DFT results

At the PBE+U level, BaPb$_{3}$V$_{4}$O$_{12}$ (space group R$\bar{3}$, No. 148) shows a maximum site-projected spin moment of 1.010 μ_B. According to PBE+U, NaAg$_{3}$Fe$_{4}$F$_{12}$ (space group Pm, No. 6) has a maximum site-projected spin moment of 3.770 μ_B. At the PBE+U level, SrAsFeMnO$_{6}$ (space group R3, No. 146) shows a maximum site-projected spin moment of 4.176 μ_B. According to PBE+U, La3Al5MnO14 (space group P321) has a maximum site-projected spin moment of 3.110 μ_B. In the lab, NiO (Fm-3m) shows an ordered moment of 2 μB (for Ni, bulk). At the DFT (r2SCAN) level, rock-salt NiO (remark: not the ground state) shows a maximum site-projected spin moment of 1.693 μ_B. At the PBE+U level, triclinic KGdMo$_{2}$O$_{8}$ shows a maximum site-projected spin moment of 6.840 μ_B. Experimentally, unstrained Li2NiW2O8 (triclinic, P-1) has an ordered moment of 1.8 μB (for Ni, 1.5 K, neutron powder diffraction). At the DFT-PBE level, Li2NiW2O8 (space group P-1) (+2% biaxial strain in the (010) plane, other dimensions held) shows a maximum site-projected spin moment of 1.584 μ_B, a total energy per atom referenced to zero strain of 6.098 meV per atom and a ⟨σ$_{∥}$⟩ (tension positive) of 4.891 GPa. At the HSEsol level, MoV$_{3}$Se$_{8}$ (space group C2/m, No. 12) shows a maximum site-projected spin moment of 1.806 μ_B. At the DFT-PBE level, La$_{3}$Co$_{4}$Pt$_{2}$Ge$_{6}$ (space group P4mm, No. 99) shows a maximum site-projected spin moment of 0.550 μ_B. According to DFT-PBE, Na$_{3}$FeO$_{4}$ (space group Pmn2$_{1}$, No. 31) has a maximum site-projected spin moment of 2.102 μ_B. According to PBE+U, MnFeP$_{2}$O$_{8}$ (space group Pmc2$_{1}$, No. 26) has a maximum site-projected spin moment of 4.340 μ_B. At the DFT-PBE level, Na3MnP2 (space group Ibam) shows a maximum site-projected spin moment of 2.670 μ_B. According to DFT-PBE, Rb$_{3}$CrBr$_{6}$ (space group I4/mmm, No. 139) has a maximum site-projected spin moment of 2.731 μ_B. At the PBE+U level, GdNi$_{2}$Al$_{3}$ (space group P6/mmm, No. 191) shows a maximum site-projected spin moment of 6.930 μ_B. At the DFT (r2SCAN) level, Sr$_{2}$Ni$_{2}$Zn$_{5}$F$_{18}$ (space group P$\bar{1}$, No. 2) shows a maximum site-projected spin moment of 1.760 μ_B. At the DFT-PBE level, FeIrP (space group Amm2, No. 38) ((001)-plane biaxial strain: -2%) shows a maximum site-projected spin moment of 2.364 μ_B, a total energy per atom referenced to zero strain of 7.695 meV per atom and a ⟨σ$_{∥}$⟩ (tension positive) of -4.838 GPa.